{"formula": "ordered In0.5Ga0.25Al0.25As", "sg": "Cm", "xc": "DFT-PBE", "unit-cell edge length a [angstrom]": 7.301, "b-axis lattice constant [angstrom]": 4.218, "unit cell dimension c [angstrom]": 14.01, "ρ [g/cm3]": 4.892, "avg. NN distance r_NN [angstrom]": 2.533, "mean As–neighbor distance (4 nearest neighbors) [angstrom]": 2.586}
{"formula": "cerium rhodium arsenide (CeRhAs)", "sg": "Pnma", "xc": "DFT (r2SCAN)", "unit-cell edge length a [angstrom]": 7.637, "b-axis lattice constant [angstrom]": 4.421, "unit cell dimension c [angstrom]": 7.157, "measured": "a = 7.535, b = 4.308, c = 7.365 Å (diffraction, on the paper's own axes)"}
{"formula": "cobalt(II) aluminate (CoAl2O4)", "sg": "Fd-3m", "case": "Mn_Co, 1 in 4", "xc": "DFT-PBEsol", "unit-cell edge length a [angstrom]": 8.136, "avg. dopant–NN distance (4 neighbors) [angstrom]": 1.990, "relative change in volume per atom [%]": 0.946}
{"formula": "tantalum niobium carbide (TaNbC)", "sg": "P3m1", "xc": "DFT-PBE", "unit-cell edge length a [angstrom]": 3.130, "unit cell dimension c [angstrom]": 4.975, "ρ [g/cm3]": 11.25, "avg. NN distance r_NN [angstrom]": 2.196, "shortest interatomic contact [angstrom]": 2.193}
{"formula": "ordered BeZn2S1.5Se1.5", "sg": "P1", "xc": "DFT-PBEsol", "unit-cell edge length a [angstrom]": 3.765, "b-axis lattice constant [angstrom]": 7.541, "unit cell dimension c [angstrom]": 8.429}
{"formula": "Th2Ga", "sg": "I4/mcm", "xc": "DFT (r2SCAN)", "unit-cell edge length a [angstrom]": 7.539, "unit cell dimension c [angstrom]": 5.852, "ρ [g/cm3]": 10.66, "avg. NN distance r_NN [angstrom]": 3.104, "shortest interatomic contact [angstrom]": 2.926, "measured": "a = 7.481, c = 5.95 Å (diffraction)"}
{"formula": "SnSSe", "sg": "Cm", "xc": "DFT-PBE", "unit-cell edge length a [angstrom]": 13.10, "b-axis lattice constant [angstrom]": 7.638, "unit cell dimension c [angstrom]": 7.632, "angle between the a and c axes of the conventional cell [deg]": 124.3}
{"formula": "In2CTe", "sg": "Cm", "xc": "DFT-PBE", "unit-cell edge length a [angstrom]": 6.927, "b-axis lattice constant [angstrom]": 3.999, "unit cell dimension c [angstrom]": 7.699, "ρ [g/cm3]": 6.027, "avg. NN distance r_NN [angstrom]": 2.388, "mean Te–neighbor distance (4 nearest neighbors) [angstrom]": 2.912}
{"formula": "ordered PtSSe0.5Te0.5", "sg": "Pm", "case": "Sb_Te, 1 in 8", "xc": "PBE+D3(BJ)", "unit-cell edge length a [angstrom]": 4.749, "b-axis lattice constant [angstrom]": 3.752, "unit cell dimension c [angstrom]": 6.511, "avg. dopant–NN distance (3 neighbors) [angstrom]": 2.650, "relative change in volume per atom [%]": -0.113}
{"formula": "CsCl-type SrCd", "case": "In_Cd, 25% In", "xc": "DFT-PBEsol", "unit-cell edge length a [angstrom]": 3.984, "avg. dopant–NN distance (8 neighbors) [angstrom]": 3.450, "relative change in volume per atom [%]": 0.440}
{"formula": "cubic SrF2", "sg": "Fm-3m", "case": "Se substituting for F, 1 in 16", "xc": "DFT (r2SCAN)", "unit-cell edge length a [angstrom]": 5.950, "avg. dopant–NN distance (4 neighbors) [angstrom]": 2.779, "relative change in volume per atom [%]": 8.136}
{"formula": "ordered Bi2Te0.5Se0.5", "sg": "P-3m1", "case": "Br_Te, 16.7% Br", "xc": "DFT-PBEsol", "unit-cell edge length a [angstrom]": 4.276, "unit cell dimension c [angstrom]": 24.24, "avg. dopant–NN distance (6 neighbors) [angstrom]": 3.376, "relative change in volume per atom [%]": 1.000}